## tetragonal spinel LiZnNbO4 (P4322)
PBE+D3 results
remark: of the electrons alone, at long wavelengths
refraction index: 2.13
birefringence: 0.0528

## wurtzite cadmium(II) sulfide
optB86b-vdW results
elastic modulus C33: 88.9 GPa
elastic modulus C44: 13.3 GPa
elastic modulus C66: 14.6 GPa
observed: C33 94.8 GPa (greenockite, single crystal, 298 K, constant electric field), C44 14.7 GPa (hexagonal, single crystal, 293 K, ultrasonic), C66 16.3 GPa

## hexagonal BaV6O11 (#194)
LAK results
atomic volume: 11.1 Å³ per atom

## hcp Tc (P63/mmc)
r²SCAN0 results
Debye temperature θ_D: 471 K
observed: Debye temperature 411 K (A3)

## CrB-type scandium monosilicide
PBE0 results
atomic volume: 17.9 Å³ per atom

## cubic boron monoarsenide
HSE06 results
remark: without LO-TO splitting
highest-frequency Γ mode without LO–TO splitting: 718 cm⁻¹
observed: highest zone-centre phonon 698 cm⁻¹ (zinc blende, single crystal, 294 K, Raman spectroscopy)

## 1T-vanadium(IV) selenide
AM05 results
remark: it relaxed far from the starting structure; the same as without the splitting, since it is a metal in AM05
highest Γ-point phonon frequency including LO-TO splitting: 371 cm⁻¹

## monoclinic LiV3O8 (lithium trivanadate) (#11)
SCAN results
theoretical E_g (direct): 2.25 eV

## orthorhombic zinc silicon nitride (#33)
rev-vdW-DF2 results
atomic volume: 10.4 Å³ per atom

## rhombohedral gallium(III) fluoride
revPBE+D3 results
enthalpy of formation: -2.51 eV/atom
observed: formation enthalpy -1174.9 kJ/mol, or -3.0442 eV/atom (298 K)

## orthorhombic holmium ferrite
HSE06 results
atomic volume: 11.1 Å³ per atom
observed: volume 11.22 Å³/atom (diffraction)

## inverse spinel diiron nickel tetraoxide (#74)
BLYP results
theoretical energy band gap: 0.00 eV